Simulation summary

crystal; symmetry; case; theory; remark; result; experiment
FeHfLiO₆Zr; R3; -; r²SCAN+rVV10; -; largest spin moment on one atom 4.057 μB; -
MnNNi₂Pt; P4/mmm; up-up-down spin configuration; hybrid DFT (HSE06); -; largest spin moment on one atom 3.929 μB; -
MoSe₈TaTi₂; Cm; -; hybrid DFT (HSE06); -; largest spin moment on one atom 0.368 μB; -
Fe₃IrN; Pm3̄m; -; HSE12s; -; largest spin moment on one atom 3.320 μB; -
C₁₂H₁₁Cl₃CoN₆; P1̄; at 3 GPa; PBEsol+SOC; -; "largest spin moment on one atom 2.383 μB; largest orbital moment on one atom, in size 0.167 μB"; -
F₆SrV; R3̄m; -; hybrid DFT (HSE06); -; largest spin moment on one atom 0.957 μB; -
2H-CrCuO₂; -; biaxially strained by +0.75% in the (0001) plane; DFT (r2SCAN); -; largest spin moment on one atom 2.750 μB; unstrained CrCuO2 (R-3m): ordered moment 2.8 μB (single crystal, for Cr, 5 K, neutron diffraction)
Hf3VO8; Pm; -; hybrid DFT (HSE06); -; largest spin moment on one atom 0.983 μB; -
UMo6S8; R-3; +3% biaxial strain in the (10-10) plane; PBEsol+D3(BJ)-ATM; doubtful: the result may have an error that comes from the set-up or the analysis; largest spin moment on one atom 2.078 μB; -
ludlockite As₁₀Fe₄O₂₂Pb; -; +1% biaxial strain parallel to (001), zero out-of-plane strain; DFT (r2SCAN); not the ground state; largest spin moment on one atom 4.087 μB; -
BaNiO₂; P3₁21; -; DFT (PBEsol); -; largest spin moment on one atom 1.411 μB; -
C₃₀H₁₅IN₉; P1; at 1 GPa; HSE06+D3(BJ); doubtful: a missing or small moment may come from starting with too little spin, or none; largest spin moment on one atom 0.000 μB; -
CuO₈P₂Sr₂; C2/m; -; rSCAN; -; largest spin moment on one atom 0.670 μB; -
CuGeF4; C2/c; at 3 GPa; hybrid DFT (HSE06); -; largest spin moment on one atom 0.825 μB; -
infinite-layer NiO₂Y; P4/mmm; -; optPBE-vdW; doubtful; largest spin moment on one atom 0.169 μB; -
CrF₆Hf; I4/mmm; AFM, alternating (110) planes; PBEsol+U; -; largest spin moment on one atom 3.742 μB; -